Simulation summary

YPdSn (P-62m) by r²SCAN => calculated E_gap 0.00 eV
Pb2P2Se6 (P2_1/c) by HSE => calculated E_gap 2.32 eV [observed: band gap = 1.88 eV (monoclinic, indirect)]
SnBr2 (Pnma) by HSE => calculated E_gap 3.14 eV [observed: band gap = 3.4 eV (powder, 300 K, diffuse reflectance)]
RbCuAu2Te2 (Cmme) by HSE => calculated E_gap 1.08 eV
Lu7Sc5O18 (P2_1/c) by HSE => calculated E_gap 6.43 eV
gamma-Fe2SiO4 by GGA-PBE => calculated E_gap 0.00 eV
Y3Co2Ni7 (R-3m) by r²SCAN => calculated E_gap 0.00 eV
MoOCl4 (I4) by HSE => calculated E_gap 2.21 eV
Ca3Fe2O5Br2 (Fmm2) by r²SCAN => calculated E_gap 1.73 eV
Ruddlesden–Popper Li2SrNb2O7 (I4/mmm) by HSE => calculated E_gap 2.98 eV
Pt4Se3Cl2 (C2/c), start: r²SCAN by GW (G0W0 from r2SCAN) => calculated E_gap 1.42 eV
Ti2GeO6 (P4_2/mnm) by r²SCAN => calculated E_gap 1.77 eV